Task: estimate the PET-MAD-S 1.6 (machine-learned potential) result for SrAg2S2 (P-3m1).
Answer: shear modulus (Hill average) 21.71 GPa, Young's modulus (Hill average) 57.73 GPa, elastic constant C11 91.53 GPa, elastic constant C12 41.26 GPa, elastic constant C13 39.64 GPa and elastic constant C33 83.63 GPa

Q: What does QSGW give for NiAs-type magnesium telluride?
A: The calculated smallest direct gap is 3.433 eV.
In the lab, MgTe (F-43m) shows a band gap of 3.5 eV (quoted in the Experimental column of Table 1).

Task: estimate the HSE result for InAl4Sb5 (Imm2) (under biaxial strain of +3% in the (001) plane).
Answer: calculated band gap 1.3 eV

Q: What does LDA (VWN) give for VCo3Al2 (P4/mmm) (-1.2% strain applied along the [001] axis)?
A: The magnetic moment is 0.3 μB per atom.

Q: What does PET-OMat-S (machine-learned potential) give for Hg6SSe5 (P3m1)?
A: The shear modulus (Hill average) is 14.82 GPa, the Young's modulus (Hill average) is 39.72 GPa, the elastic constant C11 is 62.18 GPa, the elastic constant C12 is 34.39 GPa, the elastic constant C13 is 27.27 GPa and the elastic constant C33 is 70.48 GPa.

Q: What does TM give for MgZn2Cd4O7 (Imm2) (remark: doubtful: it includes the strain energy of another functional's geometry)?
A: The formation energy is -1.4 eV per atom.

Q: What does GGA-PBEsol give for ScInAlN3 (P3m1)?
A: The elastic constant C13 is 99.46 GPa, the elastic constant C33 is 438.9 GPa, the elastic constant C44 is 113.1 GPa, the Poisson's ratio (Hill average) is 0.248, the longitudinal speed of sound in a polycrystal is 8.058 km/s and the transverse speed of sound in a polycrystal is 4.663 km/s.

Task: estimate the GGA-PBEsol result for MgPt2Si2 (C2/m) (remark: without LO-TO splitting).
Answer: highest zone-center phonon 431 cm⁻¹